When AgIn in P-6m2 (-2% strain applied along the [11-20] axis) is calculated with PBEsol, the DOS near E_F (about ±0.2 eV) is 0.279 states/eV per atom, the average electron speed at the Fermi level is 11.59 10⁵ m/s, the energy relative to the unstrained structure is 0.407 meV atom⁻¹ and the uniaxial stress σ (positive in tension) is 0.070 GPa.
When Ga4N3As in Pmm2 (+0.75% [010]/[100] shear strain) is calculated with r2SCAN, the DOS near E_F (about ±0.2 eV) is 0.077 states/eV per atom.
When In2TeS in R-3m (at 1 GPa) is calculated with PBEsol+D3(BJ), the DOS near E_F (about ±0.2 eV) is 0.460 states/eV per atom and the average electron speed at the Fermi level is 7.659 10⁵ m/s.
When NbSnS2 in P6_3/mmc (at 4.5 GPa) is calculated with PBEsol, the DOS near E_F (about ±0.2 eV) is 0.288 states/eV per atom.
We ran r2SCAN on PdHfO3 in R-3 (+3% strain applied along the [0001] axis) and found that its DOS near E_F (about ±0.2 eV) is 1.032 states/eV per atom, its energy relative to the unstrained structure is 4.375 meV atom⁻¹ and its uniaxial stress σ (positive in tension) is 3.878 GPa.
When ZrAgZnC2 in I-4m2 (at 6 GPa) is calculated with LDA, the DOS near E_F (about ±0.2 eV) is 0.407 states/eV per atom.
When rock-salt ErSb in Fm-3m is calculated with PBE, the DOS near E_F (about ±0.2 eV) is 3.739 states/eV per atom, the average electron speed at the Fermi level is 0.791 10⁵ m/s, the spin polarization P close to the Fermi level is -88.36 % and the max. atomic spin moment m_s is 2.557 μB. As measured, it has an ordered moment of 7 μB (powder, for Er, neutron diffraction).
When MnCoNi4Al4 in P4mm (+3% (001) biaxial strain) is calculated with PBEsol, the DOS near E_F (about ±0.2 eV) is 0.529 states/eV per atom, the spin polarization P close to the Fermi level is -2.70 % and the max. atomic spin moment m_s is 3.204 μB.
We ran PBE on NiAs-type MoN in P6_3/mmc (-2% strain applied along the [1-100] axis) (remark: doubtful: the k-mesh, or the interpolation on it, may be too coarse) and found that its DOS near E_F (about ±0.2 eV) is 0.479 states/eV per atom and its average electron speed at the Fermi level is 6.832 10⁵ m/s.
When ZrHfGeN in R3m (+1.5% uniaxial strain along [0001]) is calculated with PBEsol, the DOS near E_F (about ±0.2 eV) is 0.398 states/eV per atom, the average electron speed at the Fermi level is 6.300 10⁵ m/s and the uniaxial stress σ (positive in tension) is 1.904 GPa.
When LuCuSn in P6_3mc (+1.6% (10-10) biaxial strain) is calculated with vdW-DF-C09, the DOS near E_F (about ±0.2 eV) is 0.153 states/eV per atom, the energy relative to the unstrained structure is 5.174 meV atom⁻¹ and the mean in-plane stress (negative in compression) is 2.562 GPa.
We ran PBE on TlAlSSe in P4/mmm and found that its DOS near E_F (about ±0.2 eV) is 0.431 states/eV per atom, its average electron speed at the Fermi level is 8.084 10⁵ m/s, its Voigt–Reuss–Hill shear modulus is 15.47 GPa, its Young's modulus (Voigt–Reuss–Hill average) is 42.27 GPa, its elastic stiffness coefficient c11 is 88.74 GPa and its elastic stiffness coefficient c12 is 41.93 GPa.
When Zr2PbO3 in P-6m2 (at 3 GPa) is calculated with PBE, the DOS near E_F (about ±0.2 eV) is 0.513 states/eV per atom.
We ran PBEsol on Li2Zn in P6/mmm and found that its DOS near E_F (about ±0.2 eV) is 0.438 states/eV per atom.
We ran LDA on B2 CoFe in Pm-3m and found that its DOS near E_F (about ±0.2 eV) is 0.934 states/eV per atom, its average electron speed at the Fermi level is 3.399 10⁵ m/s, its spin polarization P close to the Fermi level is -68.36 % and its max. atomic spin moment m_s is 2.560 μB. Experiment gives it an ordered moment of 2.8 μB (for Fe, ordered alloy, approximate, neutron diffraction and magnetization).
When Ca2FeMoAs4 in P-4m2 (at 6 GPa) is calculated with r2SCAN, the DOS near E_F (about ±0.2 eV) is 0.337 states/eV per atom, the spin polarization P close to the Fermi level is 20.87 % and the max. atomic spin moment m_s is 2.563 μB.